Simulation summary

| Compound | Space group | Case | Theory | Result | expt. |
|---|---|---|---|---|---|
| AlB2-type tungsten diboride | - | - | HSE06 | Debye temperature (elastic) 589.0 K | - |
| BiLuC3N6 | R3 | -2% biaxial strain in the (0001) plane | PET-OMat-S (machine-learned potential) | volume 16.2 Å^3/atom | - |
| Mn3Sn | P63/mmc | +1.2% shear strain between [0001] and [1-100] | HISS | average DOS within approximately ±0.2 eV of the Fermi level 0.391 states/eV per atom; electron spin polarization in an energy window around EF -36.96 %; maximum local spin moment 3.780 Bohr magnetons | unstrained Mn3Sn (P63/mmc): ordered moment = 3 μB (for Mn, by neutron diffraction) |
| W7Ta2 | P-3m1 | - | r²SCAN | volume 16.3 Å^3/atom | - |